| formula | space group | case | lab value | theory | result |
|---|---|---|---|---|---|
| Be2H4BNO3F2 | R3 | neutral B-on-Be antisite (site 1 of 2), 52-atom cell | undoped Be2H4BNO3F2 (R32): optical gap = 8.12 eV (UV absorption edge) | rVV10 | calculated maximum gap around the Fermi energy 5.769 eV; calculated ε(lowest unoccupied) − ε(highest occupied) 0.000 eV |
| Y₂IrNi₃Ga₄ | P4̄m2, tetragonal | neutral Ga-on-Y antisite defect (GaY), 30 atoms per supercell | - | HSE06 | average DOS within approximately ±0.4 eV of the Fermi level 0.380 states/eV per atom |